Computed values

| Compound | Symmetry | Case | lab value | Functional | Remark | Result |
|---|---|---|---|---|---|---|
| W3MoN4 | Pmn21 | - | - | r2SCAN | - | heat of formation -0.23 eV/atom |
| ordered Cd₀.₅Mg₀.₅Te | P3m1 | neutral Va_Cd defect, 36-atom supercell, referenced to the pure elements | - | PBEsol | - | formation energy 2.83 eV |
| alpha-CdSO₄ | Pmn2₁ | (1 0 0) surface plane, slab thickness = 9.9 Å | - | HSE06@PBE | - | ionization potential (IP) 8.98 eV |
| vacancy-ordered double perovskite Cs2SnCl6 | Fm-3m | (111) surface, 17.9 Å film | - | HSE06@PBE | - | electron affinity (EA) 3.65 eV |
| NbTi₂HfO₈ | C222 | - | - | PBE | - | largest single-site spin moment (m_max) 0.279 Bohr magnetons; ΔH_mix relative to HfTi₃O₈ (C222) and HfNb₃O₈ (C222) -30.01 meV per atom |
| ordered Sn₀.₅Ge₀.₅O | P4/nmm | neutral Va_Ge defect, 32-atom supercell, referenced to the pure elements | - | r2SCAN+rVV10 | - | formation energy 0.84 eV |
| Ni₂BaAs₂ | C2/m | (0 0 1) surface plane, slab thickness = 11.7 Å | - | PBEsol | - | vacuum work function 4.23 eV |
| rhombohedral Bi₂Se₃ | R3̄m | ultrathin sheet, 1-layer slab | - | r2SCAN+D4 | - | ionization potential (IP) 6.19 eV |
| ReMoNbS₆ | - | neutral Va_S defect (next to 2 Nb and 1 Re) in a sheet, 27-atom supercell, referenced to the pure elements | - | r2SCAN | - | formation energy 2.75 eV |
| Al₃AsSb₂ | P3m1 | neutral Alᵢ defect, calculated in a cell of 36 atoms | - | PBEsol | - | maximum change in position of a host atom 0.126 Å |
| ordered In₀.₅Al₀.₅P | R3m | (112̄0) surface plane, slab thickness = 9.9 Å | - | r2SCAN | - | surface energy 0.80 J m-2 |
| NiFe₂ | Immm | (0 1 0) surface plane, slab thickness = 5.1 Å | - | PBEsol | - | DOS within ~0.2 eV of EF 1.174 states/eV per atom; spin polarization near EF -65.54 %; largest single-site spin moment (m_max) 2.830 Bohr magnetons |
| ordered Cd₀.₂Mg₀.₈S₀.₈Te₀.₁Se₀.₁ | Pm | - | - | MACE-MPA-0 (machine-learned potential) | - | heat of formation -1.17 eV/atom |
| W₂RuZr₃Si₃ | - | (010) slab, ~12 Å thick ({10-10} of the parent hexagonal lattice), outermost Si replaced by Pt | - | PBEsol+SOC | - | vacuum work function 4.21 eV |
| Pd3In | - | (100) film, about 8 Å thick ({110} on the underlying tetragonal axes), with Tl for the outermost In | - | PBE | - | DOS within ~0.2 eV of EF 0.560 states/eV per atom |
| ordered In₀.₅Al₀.₅P₀.₂₅As₀.₇₅ | R3m | Ge_Al defect (site 2 of 2), substitution level 1/8 | - | PBE+D3(BJ) | doubtful | net magnetic moment of the simulation cell (spin only) 0.003 Bohr magnetons; largest single-site spin moment (m_max) 0.001 Bohr magnetons |
| Co | - | (001) slab, about 10 Å thick, with copper in place of the outermost cobalt | - | PBEsol | - | mean nearest-neighbour (NN) spacing 2.436 Å; geometric thickness (center to center of the outermost atoms) 8.712 Å; nearest-neighbour distance from a substitution site to the rest of the slab 2.486 Å |
| MnP-type NiSi | Pnma | - | formation enthalpy = -86.3 kJ/mol | revPBE | doubtful: it includes the strain energy of another functional's geometry | heat of formation -0.42 eV/atom |
| Ni₃Co₂Fe | P4mm | (1 1 0) surface plane, slab thickness = 3.5 Å | - | r2SCAN | - | DOS within ~0.2 eV of EF 0.960 states/eV per atom; spin polarization near EF -69.32 %; largest single-site spin moment (m_max) 3.173 Bohr magnetons |
| HfZrSiO6 | P1 | - | - | PBEsol | - | CBM effective mass 0.60 m_0 |
| Ta₂O₅ | Cm | - | Ta2O5 (phase not stated): formation enthalpy = -2100 kJ/mol (298 K) | MACE-MPA-0 (machine-learned potential) | - | heat of formation -2.97 eV/atom |
| ordered Ge₀.₂₅Si₀.₇₅O₂ | C2/m | F_O defect (site 1 of 3), substitution level 1/24 | - | PBEsol | doubtful | energy of substitution 2.73 eV |
| alpha-PbMgNa₂ | - | (101̄0) surface plane, slab thickness = 8.9 Å | - | PBE | - | mean nearest-neighbour (NN) spacing 3.063 Å; height difference between the highest and lowest nuclei in the film 7.484 Å; smallest interatomic separation 2.898 Å |
| ordered In₀.₃₇₅Ga₀.₂₅Al₀.₃₇₅P | Cm | - | - | PBEsol | - | average distance d_avg from P to the 4 nearest atoms 2.432 Å |